Calculated properties

At the MACE-MPA-0+D3(BJ) (machine-learned potential) level, W3MoS4Te3Se [Pm, No. 6] shows a shear modulus (Hill average) of 36.39 GPa, a Young's modulus (Hill average) of 90.85 GPa, a highest zone-centre vibration of the computed cell of 389.8 cm⁻¹ and a Poisson's ratio (Hill average) of 0.248.
According to PET-OMAD-S (machine-learned potential), In2GaSb3 [P3m1, No. 156] has a shear modulus (Hill average) of 22.35 GPa, a Young's modulus (Hill average) of 57.35 GPa, an elastic constant C11 of 77.64 GPa, an elastic constant C12 of 28.42 GPa, an elastic constant C13 of 25.18 GPa and an elastic constant C33 of 83.38 GPa.
According to DFT-LDA, In2Ga2As3Sb [Amm2, No. 38] has a shear modulus (Hill average) of 31.27 GPa, a Young's modulus (Hill average) of 80.15 GPa, a Poisson's ratio (Hill average) of 0.281, a Vickers hardness (empirical estimate) of 4.722 GPa, a longitudinal speed of sound in a polycrystal of 4.256 km/s and a transverse speed of sound in a polycrystal of 2.347 km/s.
According to MACE-MPA-0 (machine-learned potential), ordered Mg0.8Cd0.2O [Immm, No. 71] has a shear modulus (Hill average) of 86.22 GPa, a Young's modulus (Hill average) of 215.2 GPa, a Poisson's ratio (Hill average) of 0.248, a longitudinal speed of sound in a polycrystal of 7.508 km/s, a transverse speed of sound in a polycrystal of 4.345 km/s and an elastic Debye temperature of 655.1 K.
According to DFT (PBE), palladium [Fm-3m, No. 225] has a shear modulus (Hill average) of 42.19 GPa, a Young's modulus (Hill average) of 116.8 GPa, an elastic constant C11 of 199.8 GPa, an elastic constant C12 of 153.7 GPa, an elastic constant C44 of 63.18 GPa and a Poisson's ratio (Hill average) of 0.385. Experimentally, it has a shear modulus of 43.44 GPa (fcc (A1)), a Young's modulus of 123 GPa (polycrystal, conventional grain size), a C11 of 227.1 GPa (single crystal, 300 K), a C12 of 176 GPa (fcc, 298 K), a C44 of 71.6 GPa (fcc) and a Poisson's ratio of 0.394 (fcc, 298 K, annealed).
At the DFT-LDA level, diamond (carbon) shows a shear modulus (Hill average) of 550.5 GPa, a Young's modulus (Hill average) of 1183 GPa, an elastic constant C11 of 1109 GPa, an elastic constant C12 of 140.7 GPa, an elastic constant C44 of 599.9 GPa and a Poisson's ratio (Hill average) of 0.074. Measurements on it find a shear modulus of 532.6 GPa (diamond, single crystal, GHz-ultrasonic interferometry), a Young's modulus of 1000 GPa (diamond), a C11 of 1076 GPa (diamond, single crystal, 298 K, adiabatic), a C12 of 125 GPa (diamond, 300 K), a C44 of 577.4 GPa (diamond, single crystal, Brillouin scattering) and a Poisson's ratio of 0.07 (diamond, CVD).
At the DFT (PBEsol) level, SnGe2SSe2 [P3m1] shows a shear modulus (Hill average) of 31.85 GPa, a Young's modulus (Hill average) of 78.61 GPa, an elastic constant C11 of 109.3 GPa, an elastic constant C12 of 24.86 GPa, an elastic constant C13 of 32.97 GPa and an elastic constant C33 of 58.26 GPa.
At the PBE+D3(BJ) level, In2SeS [P-6m2] shows a shear modulus (Hill average) of 16.17 GPa, a Young's modulus (Hill average) of 41.10 GPa, an elastic constant C11 of 70.00 GPa and an elastic constant C12 of 24.58 GPa.
According to PET-OMAD-S (machine-learned potential), Sc2Ta2Al3GaSi4 [C2] has a shear modulus (Hill average) of 36.57 GPa, a Young's modulus (Hill average) of 99.73 GPa, a highest zone-centre vibration of the computed cell of 366.1 cm⁻¹ and an energy of mixing from ScTaGa2Si2 and ScTaAl2Si2 in the C2 structure of 2.274 meV/atom.
At the MACE-MPA-0+D3(BJ) (machine-learned potential) level, In2Ga2SSe3 [P3m1] shows a shear modulus (Hill average) of 16.22 GPa, a Young's modulus (Hill average) of 41.03 GPa, an elastic constant C11 of 77.14 GPa, an elastic constant C12 of 29.11 GPa, an elastic constant C13 of 10.09 GPa and an elastic constant C33 of 35.65 GPa.
At the PET-OMat-S (machine-learned potential) level, HfZr2CN2 [P3m1] shows a shear modulus (Hill average) of 145.6 GPa, a Young's modulus (Hill average) of 361.2 GPa, an elastic constant C11 of 424.5 GPa, an elastic constant C12 of 129.5 GPa, an elastic constant C13 of 146.9 GPa and an elastic constant C33 of 395.4 GPa.
According to MACE-MPA-0 (machine-learned potential), Ni3In2Sb2 [Cm, No. 8] has a shear modulus (Hill average) of 40.72 GPa and a Young's modulus (Hill average) of 105.8 GPa.
According to SevenNet-0 (machine-learned potential), Mg2ZnCd3O6 [Cm, No. 8] has a shear modulus (Hill average) of 29.06 GPa, a Young's modulus (Hill average) of 79.76 GPa, a highest zone-centre vibration of the computed cell of 528.7 cm⁻¹, an energy of mixing from MgZn2O3 and MgCd2O3 in the Cm structure of -3.439 meV/atom, a Poisson's ratio (Hill average) of 0.372 and a longitudinal speed of sound in a polycrystal of 5.226 km/s.
According to PET-MAD-S 1.6+D3(BJ) (machine-learned potential), ordered Ga0.8Al0.2P [R3m, No. 160] has a shear modulus (Hill average) of 49.66 GPa, a Young's modulus (Hill average) of 123.9 GPa, an elastic constant C11 of 157.9 GPa, an elastic constant C12 of 48.49 GPa, an elastic constant C13 of 38.35 GPa and an elastic constant C33 of 169.2 GPa.
According to MACE-MPA-0 (machine-learned potential), Cr2TaNbO8 [C222, No. 21] has a shear modulus (Hill average) of 63.19 GPa, a Young's modulus (Hill average) of 169.0 GPa, a highest zone-centre vibration of the computed cell of 823.6 cm⁻¹, an energy of mixing from CrNbO4 and CrTaO4 in the I-4m2 structure of 0.262 meV/atom, a Poisson's ratio (Hill average) of 0.337 and a longitudinal speed of sound in a polycrystal of 6.780 km/s. In experiments on Cr2TaNbO8 (alloy, P42/mnm), the shear modulus is 119 GPa (impulse excitation) and the Young's modulus is 291 GPa (impulse excitation).
At the PET-OMAD-S (machine-learned potential) level, ScGe2NbTe8 [Cm, No. 8] shows a shear modulus (Hill average) of 17.39 GPa, a Young's modulus (Hill average) of 43.56 GPa, a Poisson's ratio (Hill average) of 0.252, a longitudinal speed of sound in a polycrystal of 2.832 km/s, a transverse speed of sound in a polycrystal of 1.630 km/s and an elastic Debye temperature of 178.4 K.
At the TPSS level, Ca6SnGeO2 [Fm-3m, No. 225] (remark: doubtful) shows a shear modulus (Hill average) of 48.04 GPa, a Young's modulus (Hill average) of 112.9 GPa, a Poisson's ratio (Hill average) of 0.175, a longitudinal speed of sound in a polycrystal of 5.890 km/s, a transverse speed of sound in a polycrystal of 3.695 km/s and an elastic Debye temperature of 433.1 K.
At the SevenNet-l3i5 (machine-learned potential) level, In8AsPSb6 [Imm2, No. 44] shows a shear modulus (Hill average) of 14.82 GPa, a Young's modulus (Hill average) of 39.68 GPa, a highest zone-centre vibration of the computed cell of 269.3 cm⁻¹, an energy of mixing from In4AsSb3 and In4PSb3 in the Amm2 structure of -1.300 meV/atom, a Poisson's ratio (Hill average) of 0.339 and a Vickers hardness (empirical estimate) of 2.238 GPa.
According to MACE-MPA-0 (machine-learned potential), NiAgCu2 [P4mm, No. 99] has a shear modulus (Hill average) of 45.47 GPa, a Young's modulus (Hill average) of 121.6 GPa, an elastic constant C11 of 194.2 GPa, an elastic constant C12 of 66.42 GPa, an elastic constant C13 of 113.8 GPa and an elastic constant C33 of 147.4 GPa.
According to MACE-MPA-0 (machine-learned potential), ordered Zr0.5Ti0.5Cu [P4/mmm, No. 123] has a shear modulus (Hill average) of 27.52 GPa, a Young's modulus (Hill average) of 75.97 GPa, an elastic constant C11 of 116.2 GPa, an elastic constant C12 of 105.8 GPa, an elastic constant C13 of 93.16 GPa and an elastic constant C33 of 136.5 GPa.
At the rigid-ion Morse (force field) level, ordered Mg0.4Zn0.6O [R3m, No. 160] shows a shear modulus (Hill average) of 34.52 GPa, a Young's modulus (Hill average) of 95.62 GPa, an elastic constant C11 of 207.4 GPa, an elastic constant C12 of 112.8 GPa, an elastic constant C13 of 95.39 GPa and an elastic constant C33 of 224.3 GPa.
At the GFN1-xTB (tight binding) level, Ge5Si9 [C2, No. 5] shows a shear modulus (Hill average) of 41.79 GPa, a Young's modulus (Hill average) of 106.7 GPa, a Poisson's ratio (Hill average) of 0.277 and a Vickers hardness (empirical estimate) of 6.311 GPa.
At the SevenNet-l3i5 (machine-learned potential) level, TaNb2Co3Ge2Si [Amm2] shows a shear modulus (Hill average) of 68.78 GPa, a Young's modulus (Hill average) of 185.6 GPa, a highest zone-centre vibration of the computed cell of 419.7 cm⁻¹ and an energy of mixing from Nb3Co3Ge2Si and Ta3Co3Ge2Si in the P-62m structure of -1.251 meV/atom.
According to EAM (force field), Fe2CoNi [Pmmm, No. 47] has a shear modulus (Hill average) of 46.16 GPa and a Young's modulus (Hill average) of 124.8 GPa.